Simulation summary

crystal, symmetry, system, method, remark, maximum zone-center phonon frequency (no LO-TO splitting) [cm^-1], expt.
Sn2Pb2Se3Te, "P4/mmm, #123", -, DFT (LDA), without LO-TO splitting, 112, -
Fe3Co2Ni, "P4/mmm, #123", -, MEAM (force field), without LO-TO splitting, 283, -
GaS, "R-3m, #166", +1.2% biaxial strain in the (0001) plane, PBE+D3(BJ), without LO-TO splitting, 360, "GaS (3R rhombohedral R-3m): highest zone-centre phonon = 362 cm⁻¹ (film, Raman)"
BaSrZrSnO6, "I-4, #82", -, DFT-PBE, without LO-TO splitting, 739, -
MgZnO2, "P3m1, #156", +1.6% uniaxial strain along [0001], DFT-PBE, without LO-TO splitting, 513, -
Ba2ZnTeO6, "Fm-3m, #225", -, MACE-MPA-0 (machine-learned potential), without LO-TO splitting, 642, -
LiPSe2, "Cm, #8", -, MACE-MPA-0+D3(BJ) (machine-learned potential), without LO-TO splitting, 352, -
Ti2CSn MAX phase, -, -0.8% biaxial strain in the (0001) plane, DFT-PBEsol, without LO-TO splitting, 639, -
BiSbO4, Cmmm, "+2.4% uniaxial strain along [010], other dimensions held", DFT-PBE, without LO-TO splitting, 658, "unstrained BiSbO4 (C2/c): highest zone-centre phonon = 783 cm⁻¹ (powder, Raman)"
PbAlS2F, "P4/mmm, #123", -, DFT (LDA), without LO-TO splitting, 503, -
RbO3Br, R3m, on the lattice of CsO3Br, DFT-r2SCAN, without LO-TO splitting, 790, -
AsGa3N4, "P3m1, #156", -, DFT-PBEsol, without LO-TO splitting, 611, -
GaSb, -, +2% biaxial strain in the (001) plane, SevenNet-0 (machine-learned potential), without LO-TO splitting, 178, "GaSb (F-43m): highest zone-centre phonon = 226 cm⁻¹ (by Raman scattering, on a bulk sample)"
HfZrSn2O8, Pmmm, -, MACE-MPA-0 (machine-learned potential), without LO-TO splitting, 740, -
BaSn5, P6/mmm, -, MACE-MPA-0 (machine-learned potential), without LO-TO splitting, 125, -
HfNb3Si2C6, P3m1, -, PET-OMAD-S (machine-learned potential), without LO-TO splitting, 828, -
cubic LaAlO3, -, -, BLYP+D4, without LO-TO splitting, 655, -
Al6PAs5, "Pm, #6", -, GFN1-xTB (tight binding), without LO-TO splitting, 406, -
HfZr2SiO8, P-4m2, -, PET-OMat-S (machine-learned potential), without LO-TO splitting, 710, -
MgZn2O3, "Imm2, #44", -, DFT (LDA), without LO-TO splitting, 562, -
InTiF4, "P-43m, #215", -, MACE-MPA-0 (machine-learned potential), without LO-TO splitting, 534, -
LaYNb2O8, "C2, #5", -, MACE-MPA-0 (machine-learned potential), without LO-TO splitting, 767, -
cubic ScF3, -, -, DFT-PBE, without LO-TO splitting, 433, "highest zone-centre phonon = 520 cm⁻¹ (powder, infrared absorption band)"
Mn3Fe3Ni4, "P4/mmm, #123", -, MEAM (force field), without LO-TO splitting, 265, -